Computed values

- orthorhombic ordered W0.5Mo0.5O3 (Imma, no. 74), +1% biaxial strain in the (100) plane, other dimensions held: PBE0@PBE theoretical minimum direct energy gap 2.376 eV
- monoclinic ordered In0.25Ga0.25Al0.5P (Cm, no. 8), -4.5% biaxial strain in the (001) plane, other dimensions held: HSE06@PBE theoretical minimum direct energy gap 2.309 eV
- trigonal InAsO4 (P3_121, no. 152), +1.6% biaxial strain in the (0001) plane: HSE06@PBE theoretical minimum direct energy gap 4.290 eV
- tetragonal SnHfPb2O6 (I4mm, no. 107), at 6 GPa: DFT-PBE theoretical minimum direct energy gap 2.694 eV
- rhombohedral LuSeF (R-3m, no. 166), on the lattice of LuSF: HSE06@PBE theoretical minimum direct energy gap 3.722 eV
- Au2PbGeSe4 (I-4): DFT-PBEsol (remark: doubtful: the gap is so narrow that the bands may be crossed or inverted) theoretical minimum direct energy gap 0.666 eV
- orthorhombic ordered Cd0.2Hg0.2Zn0.6Se (Imm2, no. 44): DFT-r2SCAN theoretical minimum direct energy gap 0.836 eV
- trigonal MgGeN2 (P3m1, no. 156), +2.25% shear strain between [1-100] and [0001]: DFT-r2SCAN theoretical minimum direct energy gap 0.636 eV [observed: MgGeN2 (Pna21): band gap 4.28 eV (film, optical transmittance)]